PbSnC2 (space group P3m1) / DFT-PBEsol / formation energy from the elements 1.1 eV atom⁻¹
MnSe (manganese(II) selenide) (space group R-3m) / DFT-PBE / mass per unit volume 5.655 g/cm^3 / average distance from each atom to its closest neighbor 2.699 Å / a 3.823 Å / c-axis lattice parameter 9.321 Å / mean bond length between the Se site and its 6 nearest neighbours 2.699 Å; vs experiment: MnSe (cubic, Fm-3m): density 5.45 g/cm³ (298 K)
Bi₂P₂Se₃ (space group R-3m) / DFT (r2SCAN) / DOS near E_F (about ±0.2 eV) 0.244 states/eV per atom
BiSbSeTe₂ (space group Cm), +1% (001) biaxial strain / r²SCAN0 / calculated bandgap 1.2 eV
MoRu₄ (space group P-6m2), -2% (0001) biaxial strain / DFT-PBEsol / a 2.656 Å / c-axis lattice parameter 21.84 Å / mass per unit volume 12.45 g/cm^3 / average distance from each atom to its closest neighbor 2.636 Å / shortest Ru–neighbor distance in the first coordination shell 2.626 Å / longest Ru bond length in the first coordination shell 2.728 Å
ZrGeO4 (space group P-4m2) / MS2 / cell volume per atom 11 Å³ per atom; vs experiment: ZrGeO4 (I41/a): volume 10.41 Å³/atom (diffraction)
YSc2InN4 (space group P4mm), at 2.5 GPa / revPBE / hole effective mass m_h* harmonically averaged over directions 0.395 m_0
Sn3Ge2C (space group P3m1) / DFT-PBE / formation energy from the elements 0.4 eV atom⁻¹
zinc-blende aluminium phosphide, -3% (110) biaxial strain / HSE06@PBE / calculated minimum direct energy gap 3.972 eV; vs experiment: unstrained AlP (F-43m): smallest direct gap 3.62 eV
CdMgTe₂ (space group P3m1), -0.8% (0001) biaxial strain / DFT-PBEsol / m_e* 0.11 m_0
W₃Nb (space group Cmmm) / MACE-MPA-0 (machine-learned potential) / bulk modulus K 324 GPa
In₆Ga₂Te₇S (space group Amm2) / DFT (r2SCAN) (remark: doubtful: the gap is so narrow that the bands may be inverted) / hole effective mass m_h* harmonically averaged over directions 0.357 m_0
In₆TeS₂Se₃, nanosheet, +2.4% in-plane biaxial strain / PET-MAD-S 1.6 (machine-learned potential) / energy difference ΔE with respect to the unstrained lattice 8.218 meV per atom / mean in-plane 2D stress (positive = tensile) 1.482 N/m
PdNiSi₂ (space group Pmn2₁), -2% (100) biaxial strain / DFT-PBE / longest Ni bond length in the first coordination shell 2.802 Å / (100) out-of-plane strain 2.700 %
CrSi2 (space group P6422), -0.75% biaxial strain in the (0001) plane / DFT (r2SCAN) / energy difference ΔE with respect to the unstrained lattice 1.963 meV per atom / average of the two in-plane principal stresses (tension taken as positive) -3.675 GPa
SnF₂ (tin(II) fluoride) (space group P4₁2₁2), relaxed from P212121 / DFT (LDA) / calculated minimum direct energy gap 3.712 eV
PtPd₅Si₃ (space group Amm2), +2.25% axial strain along [001] at fixed cross-section / DFT-PBE / average distance from each atom to its closest neighbor 2.490 Å / shortest Pt–neighbor distance in the first coordination shell 2.421 Å / longest Pt bond length in the first coordination shell 2.500 Å
PdNi3Sn4 (space group Pm), +2% biaxial strain in the (100) plane / DFT-PBEsol / longest Sn bond length in the first coordination shell 2.800 Å / (100) out-of-plane strain -2.732 %
SrPbSiGeO₆ (space group Pmmm) / PBE+D3(BJ) (remark: doubtful: the gap is so narrow that the bands may be crossed or inverted) / calculated bandgap 0.0 eV
CrSnTe3 (space group R-3) / rev-vdW-DF2 / mass per unit volume 6.239 g/cm^3 / average distance from each atom to its closest neighbor 2.769 Å / a 7.086 Å / c-axis lattice parameter 20.33 Å / mean bond length between the Sn site and its 4 nearest neighbours 2.809 Å
La₂MnCoPb₂ (space group P-4m2) / MACE-MPA-0 (machine-learned potential) / formation energy from the elements -0.2 eV atom⁻¹
Pd₆GeSi₂ (space group P-6) / DFT (r2SCAN) (remark: doubtful: the k-mesh, or the interpolation on it, may be too coarse) / DOS near E_F (about ±0.2 eV) 0.204 states/eV per atom
HfZrGe2O8 (space group P-4m2) / DFT-PBEsol / mass per unit volume 6.085 g/cm^3 / average distance from each atom to its closest neighbor 1.930 Å / a 3.815 Å / c-axis lattice parameter 10.18 Å / mean bond length between the Ge site and its 6 nearest neighbours 1.928 Å
Al5BN6 (space group R3), +1% biaxial strain in the (0001) plane / DFT-PBEsol / (0001) out-of-plane strain -0.648 %